First-principles data

We ran r2SCAN on pseudolyonsite (copper(II) orthovanadate) (remark: not the ground state) and found that its max. atomic spin moment m_s is 0.677 μB.

We ran HSE06 on rhombohedral indium tin iodide InSnI3 (R-3, rhombohedral) and found that its lattice constant a is 8.377 Å, its unit cell dimension c is 23.36 Å, its ρ is 4.311 g cm⁻³, its mean nearest-neighbour distance is 3.145 Å and its minimum distance between any two atoms is 3.059 Å.

We ran PBEsol on Zr substituting for Sr in tetragonal SrTiO3 (I4/mcm) (1 in 8) (remark: doubtful) and found that its substitution energy E_sub is 1.98 eV.

Experiment gives SiP (Cmc21) a volume of 20.64 Å³/atom (293 K, diffraction). We ran rVV10 on rhombohedral silicon monophosphide (R-3m, rhombohedral) and found that its atomic volume is 21.0 Å^3/atom.

We ran PBEsol on a neutral H interstitial in MgIrP (Pnma) (24-atom cell, from the pure elements) and found that its ΔE_f is 0.65 eV.

When a (10-10)-oriented surface of hexagonal Hf-Ti-In compound Hf3Ti2In3 (P63/mcm, hexagonal) (film 14.2 angstroms in thickness) is calculated with HSE12s, the calculated band gap E_g is 0.00 eV.

When a (11-20)-oriented surface of rhombohedral ordered Mg0.4Cd0.6S0.2Te0.8 (R3m, rhombohedral) (film 8.9 angstroms in thickness) is calculated with vdW-DF-cx, the electron affinity χ is 3.49 eV.

When the Br_Se defect (4-fold site) in rhombohedral molybdenum bismuth selenide Mo6BiSe8 (R-3, rhombohedral) (1/16 substitution) is calculated with PET-MAD-S 1.6 (machine-learned potential), the substitution energy E_sub is -0.14 eV.

We ran LDA on the neutral Te_Pb defect (site 2 of 4) in tetragonal Pb7SeTe6 (I4/mmm, tetragonal) (28-atom supercell, referenced to the pure elements) (remark: doubtful: it includes the strain energy of another functional's geometry) and found that its ΔE_f is 1.16 eV.

When the neutral V_Ta defect (next to 8 Rh and 4 Ta) in tetragonal Ta-Ir-Rh compound Ta3IrRh2 (P4/mmm, tetragonal) (supercell of 24 atoms) is calculated with r2SCAN, the density of states within about 0.4 eV of the Fermi energy is 0.694 states/eV per atom.

When cubic Nb-Co-Ni compound NbCo4Ni (F-43m, cubic) is calculated with AM05, the density of states within about 0.4 eV of the Fermi energy is 1.482 states/eV per atom, the spin polarisation near the Fermi level is -57.05 % and the max. atomic spin moment m_s is 1.142 μB.

When monoclinic lithium cobalt chromium oxide Li2CoCrO4 (P2/m, monoclinic) is calculated with HSEsol, the calculated widest DOS gap near the Fermi level E_F is 3.550 eV, the calculated E_LUMO − E_HOMO is 3.550 eV and the max. atomic spin moment m_s is 2.536 μB.

When the Hf_Zr defect in monoclinic potassium lithium zirconium telluride K2Li2ZrTe4 (C2, monoclinic) (1/4 substitution) is calculated with GW (G0W0@r2SCAN), the calculated widest DOS gap near the Fermi level E_F is 2.886 eV and the calculated E_LUMO − E_HOMO is 2.886 eV.

When a sheet of SbSe2 (C2/m) (2 layers) is calculated with rMGGAC, the electron affinity χ is 3.81 eV.

We ran r2SCAN on the Se_Te defect (site 2 of 6) in a sheet of Bi5SbS3Te6 (1/12 substitution) (remark: doubtful: the cells may differ in a second way, such as a distortion that only some of them made, so their differences needn't come from the stated change) and found that its electron affinity χ is 4.32 eV.

We ran PBEsol on a (100)-oriented surface of tetragonal Ti-Pd-Ag compound Ti2Pd2Ag (P4/mbm, tetragonal) (film 3.7 angstroms in thickness) and found that its vacuum work function is 4.22 eV.

When a (10-11)-oriented surface of hexagonal Hf-Cu compound HfCu2 (P6/mmm, hexagonal) (film 15.6 angstroms in thickness) is calculated with PBEsol, the density of states within about 0.2 eV of the Fermi energy is 0.599 states/eV per atom.

When the (001) surface of CaIn3Bi2 (C2/c) (8.9 Å film) is calculated with PBEsol (remark: doubtful: the cells may differ in a second way, such as a distortion that only some of them made, so their differences needn't come from the stated change), the γ_surf is 0.39 J/m^2.

When monoclinic ordered Cs0.5Rb0.25K0.25CdSb (C2/m, monoclinic) is calculated with PBEsol, the ρ is 4.947 g cm⁻³, the mean nearest-neighbour distance is 3.148 Å, the lattice constant a is 23.71 Å, the unit-cell edge length b is 4.821 Å, the unit cell dimension c is 8.323 Å and the interaxial angle β in the conventional cell is 110.5 °.

We ran PBEsol on a neutral In vacancy (next to 1 In and 3 Te) in a sheet of In2TeSe (36-atom cell, from the pure elements) and found that its ΔE_f is 1.99 eV.

When a (001)-oriented surface of tetragonal Ba-Pt-In compound BaPt4In6 (I-42m, tetragonal) (film 14.9 angstroms in thickness) is calculated with r2SCAN, the vacuum work function is 3.97 eV.

When monoclinic Pd-Ag compound Pd2Ag5 (C2/c, monoclinic) is calculated with PET-OMat-S (machine-learned potential), the K_0 is 106 GPa.

When the (001) surface of CsAlSe2 (C2/c) (11.1 Å film) is calculated with r2SCAN, the electron affinity χ is 2.32 eV.

When the neutral Sr_Bi defect in monoclinic strontium gold bismuth selenide SrAuBiSe3 (P21/m, monoclinic) (24-atom supercell, referenced to the pure elements) is calculated with WC (remark: doubtful: it includes the strain energy of another functional's geometry), the ΔE_f is -2.68 eV.